{"compound": "BaW2O6(SeO3)", "space_group": "P2_1", "method": "r2SCAN", "volume [Å³/atom]": 14.2}
{"compound": "Y3HfN4", "space_group": "C2/m", "method": "r2SCAN", "volume [Å³/atom]": 13.7}
{"compound": "SiSeS", "space_group": "Ima2", "method": "r2SCAN+rVV10", "volume [Å³/atom]": 26.4}
{"compound": "BaCoF6", "space_group": "R-3m", "method": "r2SCAN+U", "volume [Å³/atom]": 13.6}
{"compound": "LiBaSb", "space_group": "P6_3/mmc", "expt.": "volume = 31.22 Å³/atom (293 K, diffraction)", "method": "r2SCAN", "volume [Å³/atom]": 32.1}
{"compound": "TaCo2Al5", "space_group": "I4/mmm", "method": "r2SCAN", "volume [Å³/atom]": 13.5}
{"compound": "Chevrel-phase YMo6S8", "method": "r2SCAN", "volume [Å³/atom]": 18.2}
{"compound": "Ba2NF", "space_group": "R-3m", "method": "r2SCAN+rVV10", "volume [Å³/atom]": 22.5}